* BaSrRu2O6 (P4/mmm): PBE lattice constant a 4.010 Å, lattice constant c 8.012 Å, density 6.741 g/cm³, mean distance to the nearest neighbour 2.160 Å, shortest distance from O to its first shell of neighbours 1.978 Å, longest distance from O to its first shell of neighbours 2.028 Å
* Si2CGe (Cm, no. 8), +2% uniaxial deformation along [100]: PBE lattice constant a 11.17 Å, lattice constant b 3.110 Å, lattice constant c 11.21 Å, density 3.885 g/cm³, mean distance to the nearest neighbour 2.081 Å, shortest distance from Si to its first shell of neighbours 1.902 Å
* lanarkite (Pb2SO5), +2% isotropic strain within the (001) plane: r²SCAN lattice constant a 14.06 Å, lattice constant b 5.814 Å, lattice constant c 7.053 Å, density 6.802 g/cm³, mean distance to the nearest neighbour 1.792 Å, shortest distance from S to its first shell of neighbours 1.480 Å [observed: Pb2SO5 (C2/m): a = 13.769, b = 5.698, c = 7.079 Å (X-ray diffraction, on the paper's own axes); unstrained Pb2SO5 (lanarkite, C2/m): density 6.923 g/cm³ (artificial material)]
* MnCoNi6 (P4/mmm, no. 123), +0.8% isotropic strain within the (001) plane: PBEsol lattice constant a 3.514 Å, lattice constant c 6.941 Å, density 9.027 g/cm³, mean distance to the nearest neighbour 2.452 Å, shortest distance from Co to its first shell of neighbours 2.441 Å, longest distance from Co to its first shell of neighbours 2.485 Å